Simulation summary

[DFT-PBE] Mg4GeSiO8 [P3m1], +3% biaxial strain in the (0001) plane: strain perpendicular to the (0001) plane = -1.052 %
[MACE-MPA-0 (machine-learned potential)] WCu5 [R-3c]: G_Hill = 52.41 GPa, Hill-averaged Young's modulus = 143.5 GPa, stiffness matrix element C11 = 278.8 GPa, stiffness matrix element C12 = 176.6 GPa, stiffness matrix element C13 = 118.5 GPa, stiffness matrix element C33 = 268.5 GPa
[DFT (r2SCAN)] FeCo6Pt7 [P4/mmm], -1.5% biaxial strain in the (001) plane: density of states N(E) averaged over approximately EF ± 0.4 eV = 0.767 states/eV per atom, spin polarisation in the vicinity of the Fermi level = -59.00 %, maximum atom-resolved spin moment = 3.231 Bohr magnetons
[GFN1-xTB (tight binding)] Ge5Si [P-3m1], -1% biaxial strain in the (0001) plane (remark: without LO-TO splitting): maximum zone-center phonon frequency (no LO-TO splitting) = 326 cm^-1
[SevenNet-0 (machine-learned potential)] tetragonal TiRuO4 [P-421m, #113], +1% uniaxial strain along [001], other dimensions held: strain energy Es = 1.156 meV per atom, uniaxial stress (tension positive) = 3.337 GPa
[DFT-PBEsol] cubic Rb2CrF6 [Fm-3m, #225], +2% biaxial strain in the (001) plane: spin polarisation in the vicinity of the Fermi level = 100 %, maximum atom-resolved spin moment = 1.885 Bohr magnetons, strain energy Es = 0.456 meV per atom, mean in-plane stress σ∥ (positive = tensile) = 0.491 GPa
[AM05] monoclinic InGaO3 [Cm, #8], +3% biaxial strain in the (100) plane, other dimensions held: calculated band gap Eg = 0.59 eV [experiment: unstrained InGaO3 (β-Ga2O3 type, C2/m): band gap = 3.3 eV (approximate)]
[DFT (r2SCAN)] tetragonal Bi2ScAlO6 [P4/mmm, #123], at 4 GPa: mean atomic volume = 11.7 Å³ per atom
[revPBE] orthorhombic La2PdNiGa4 [Amm2, #38], +0.5% uniaxial strain along [010]: density of states N(E) averaged over approximately EF ± 0.2 eV = 0.688 states/eV per atom, strain energy Es = 0.261 meV per atom, uniaxial stress (tension positive) = 0.582 GPa
[PET-OMat-S (machine-learned potential)] 6H-ZnS: stiffness matrix element C44 = 30.45 GPa, νH = 0.289, longitudinal sound velocity vl (polycrystalline) = 5.391 km s⁻¹, polycrystalline transverse sound velocity = 2.935 km s⁻¹, ΘD (elastic) = 357.9 K [experiment: ZnS (F-43m): transverse speed of sound = 2.776 km/s (295 K, Voigt-Reuss-Hill average of measured elastic constants); ZnS (phase not stated): Debye temperature = 336 K; ZnS (sphalerite, F-43m): Poisson's ratio = 0.31, longitudinal speed of sound = 5.31 km/s]
[PBE+D3(BJ)] trigonal Hf2SSe3 [P-3m1, #164], -2% biaxial strain in the (0001) plane: lattice parameter a = 3.611 Å, cell length c = 24.19 Å, crystal density = 7.607 g/cm^3, avg. NN distance rNN = 2.608 Å, shortest center-to-vertex distance in the Hf coordination polyhedron = 2.526 Å, first-shell Hf bond distance (max.) = 2.659 Å
[DFT (r2SCAN)] tetragonal WCrO6 [P4/mmm, #123], -3% biaxial strain in the (001) plane: net spin moment = 0.02 μ_B/atom